DFT results

HSEsol predicts that rock-salt AgCl (Fm-3m) has a static dielectric constant of 11.7. Experiment gives AgCl (Fm-3m) a static permittivity of 12.3 (rock salt (B1), at 1 MHz).
HSE06+D3 predicts that orthorhombic Ta3N5 (remark: without LO-TO splitting) has a highest zone-center phonon of 936 cm⁻¹. In experiments on Ta3N5 (orthorhombic Ta3N5, Cmcm), the highest zone-centre phonon is 910 cm⁻¹ (film, 300 K, Raman spectroscopy).
BEEF-vdW gives TlCuSe2 (I-42d) a lattice constant a of 6.027 Å and a lattice constant c of 12.154 Å. In the lab, it shows a = 5.83 Å (chalcopyrite, 300 K).
r²SCAN+U, corrected for spin-orbit coupling gives trirutile Ta2CoO6 a formation energy of -2.81 eV per atom.
r2SCAN meta-GGA predicts that tetragonal SnZnSb2 (I-42d) has a volume of 31.5 Å³ per atom.
HSE06 hybrid DFT predicts that 3R-AlCuO2 (remark: of the electrons alone, at long wavelengths) has a refractive index of 2.14 and a birefringence of 0.260.
RPBE gives chalcopyrite CuInS2 (I-42d) a longitudinal speed of sound of 4.49 km/s, a transverse speed of sound of 2.37 km/s and a Debye temperature of 275 K. Experimentally, CuInS2 (I-42d) has a Debye temperature of 273 K (calorimetric, low-temperature heat capacity).
revTPSS predicts that SrGeO3 (Pm-3m) has a formation energy of -2.31 eV per atom.
DFT-LDA predicts that A-type Pr2O3 (P-3m1) has a formation energy of -3.57 eV per atom. Experiment gives it a formation enthalpy of -1820 kJ/mol (A-type (hexagonal), 298.15 K).
r2SCAN meta-GGA predicts that orthorhombic PbFeO4B (Pnma) has an elastic constant C33 of 117 GPa, an elastic constant C44 of 69.4 GPa and an elastic constant C66 of 44.9 GPa.
PBE0 predicts that orthorhombic LuLa3Se6 (Pnnm) has a theoretical band gap of 1.72 eV. As measured, it has a band gap of 1.26 eV (powder, diffuse reflectance).
QSGW with the vertex gives layered CoLiO2 (R-3m) (based on the r²SCAN + U crystal structure) a theoretical band gap of 3.40 eV.
LAK predicts that D022 VNi3 (I4/mmm) has a volume of 11.3 Å³ per atom. Experimentally, VNi3 (I4/mmm) has a volume of 11.31 Å³/atom (diffraction).
PBE0 gives cubic BaF2 (Fm-3m) a theoretical least direct gap of 9.62 eV. When it is measured, the smallest direct gap is 11.0 eV (fluorite, single crystal, Γ15-Γ1 interband transition, above exciton peak, reflection spectra).
r²SCAN+D4 predicts that delafossite FeCuO2 (remark: without LO-TO splitting) has a highest zone-center phonon of 682 cm⁻¹. As measured, FeCuO2 (R-3m) has a highest zone-centre phonon of 692.3 cm⁻¹ (rhombohedral delafossite, single crystal, Raman spectroscopy).
r²SCAN+D3 gives full-Heusler SnVNi2 a formation energy of -0.15 eV per atom.
AM05 gives pyrochlore Ti2Yb2O7 a magnetic moment of 0.18 μB per atom.
HSE06+D3 predicts that orthorhombic NiCeC2 (Amm2) has a formation energy of -0.36 eV per atom.
RPBE gives rhombohedral CsGeI3 (remark: it relaxed far from the starting structure) a formation energy of -0.86 eV per atom.
vdW-DF-cx predicts that tetragonal ZnEu2Ge2OS6 (P-421m) has a spin moment of Eu of 6.68 μB.
DFT (PBE) gives pyrite FeS2 (Pa-3) a lattice constant a of 5.403 Å. In the lab, it shows a = 5.405 Å (pyrite).
r²SCAN+rVV10 gives beta-FeB (Pnma) a spin moment of Fe of 2.17 μB. In experiments on it, the ordered moment is 1.1 μB (for Fe, 4 K, magnetisation).
QSGW with the vertex gives spinel Sn3N4 (Fd-3m) (on the r2SCAN structure) a theoretical least direct gap of 1.92 eV. Measurements on it find a band gap of 1.6 eV (powder, soft X-ray absorption and emission spectroscopy).
r²SCAN0 gives inverse spinel Fe2CoO4 (Imma) a volume of 10.4 Å³ per atom.
optB86b-vdW gives AgAlTe2 (I-42d) a lattice constant a of 6.359 Å and a lattice constant c of 12.130 Å. As measured, it has a = 6.3 Å (chalcopyrite, 300 K).
DFT (PBE) gives zircon (ZrSiO4) an electronic permittivity of 4.17. In the lab, ZrSiO4 (I41/amd) shows an electronic permittivity of 3.84 (zircon, above 10^12 Hz).
RPA predicts that BeBr2 (Ibam) (on the r2SCAN+rVV10 structure) has a formation energy of -1.23 eV per atom. Experiment gives it a formation enthalpy of -356 kJ/mol (298 K).
r²SCAN+D3 predicts that tetragonal TiAg2Cs2S4 (P42/mcm) has a formation energy of -1.18 eV per atom.
revPBE gives α-BiB3O6 (C2) (remark: it relaxed far from the starting structure) a lattice constant a of 6.851 Å, a lattice constant b of 5.765 Å, a lattice constant c of 6.800 Å and a cell angle β of 103.99 degrees. Measurements on BiB3O6 (C2) find a = 7.116, b = 4.993, c = 6.508 Å (monoclinic, crystal structure from earlier work, on the paper's own axes).
DFT (PBEsol) predicts that tetragonal Mn2B (remark: in its own antiferromagnetic order) has a magnetic moment of 0.00 μB per atom.
r²SCAN+D4 gives c-BN an isotropic shear modulus of 408 GPa, an isotropic Young's modulus of 912 GPa, an isotropic Poisson's ratio of 0.118, an elastic constant C11 of 832 GPa, an elastic constant C12 of 180 GPa and an elastic constant C13 of 180 GPa. In experiments on it, the shear modulus is 405 GPa (cubic (c-BN)), the Young's modulus is 890 GPa (cubic, polycrystal, sintered single-phase compact), the Poisson's ratio is 0.121 (cubic, 298 K, isotropic aggregate average from single-crystal elastic constants), the C11 is 820 GPa and the C12 is 190 GPa (cubic (c-BN)).
r²SCANh predicts that paratellurite (TeO2) has a formation energy of -1.03 eV per atom. As measured, it has a formation enthalpy of -322.4 kJ/mol (298 K).